DFT results

1. SnGeSi₄N₈ (Pm, #6), under uniaxial strain of -1.2% in the [100] direction: HSE06@PBE calculated band gap 4.1 eV
2. zinc-blende CdS (F-43m): AM05 (remark: without LO-TO splitting) top optical phonon 234 cm-1; vs measured: CdS (F-43m): highest zone-centre phonon 246 cm⁻¹ (film, 4.1 nm, 100 K, in situ resonant Raman)
3. L12 AgPt₃ (Pm-3m, #221): rSCAN density of states within about 0.2 eV of the Fermi level 0.885 states/eV per atom, mean Fermi velocity 4.373 10⁵ m/s
4. Ga₂Al₄PAs₅ (P3m1, #156), sheared by +3.6% between the [0001] and [1-100] axes: HSE06@PBE calculated smallest direct gap 1.776 eV